Experimentally, unstrained NiO (R-3m) has a highest zone-centre phonon of 398.6 cm⁻¹ (295 K, infrared reflectivity). Within rigid-ion Morse (force field), nickel oxide (space group P4$_2$/mmc, No. 131) (-1% uniaxial strain parallel to [100]) (remark: without LO-TO splitting) is found to have a top zone-centre optical mode of 786 cm⁻¹.
K2TaNbO6 (space group Pmm2) (+3.6% shear strain between [001] and [100]) was studied in PET-OMAD-S (machine-learned potential) (remark: doubtful: the cells may differ in a second way, such as a distortion that only some of them made, so their differences needn't come from the stated change), where its strain energy equals 3.975 meV atom⁻¹ and its shear stress τ equals 3.077 GPa.
In$_5$NAs$_4$ (space group I-4m2, No. 119) was studied in GFN1-xTB (tight binding), where its wavenumber of the lowest-lying optical phonon at the Brillouin zone centre (negative if imaginary) equals -25.78 cm⁻¹.
Within WC, ordered Ge$_{1.5}$Si$_{1.5}$N$_4$ (space group R-3m, No. 166) is found to have a m$_e$* of 0.32 m_0.
the sodium cobalt oxide Na₃CoO₃ (space group I4̄3m) ([001] axis strained uniaxially by -0.75%) was studied in PBE, where its total magnetic moment per atom equals 0.57 μB per atom.
Within PBEsol, δ-WN (space group P-6m2) is found to have a mean density of states in a window of roughly ±0.2 eV centred on E$_F$ of 0.490 states/eV per atom and a Fermi-surface average of v$_F$ of 7.344 10⁵ m/s.
Within PBEsol, Pb$_2$GeSiO$_8$ (space group Pm, No. 6) (remark: doubtful: the gap is so narrow that the bands may be inverted) is found to have an orientationally averaged effective hole mass (harmonic average) of 2.481 m_0.
ordered Sc$_{0.5}$Ga$_{0.5}$N (space group Cm, No. 8) (-2.25% equibiaxial strain in (001), other strain components zero) was studied in LDA, where its m$_e$* equals 0.70 m_0.